Computed values

Se₂Ta (Cmce), nanosheet, 3 layers by HSE06+D3(BJ) => calculated E_gap 0.0 eV [measured: bulk Se2Ta (P63/mmc): band gap = 0 eV (a metal, no gap)]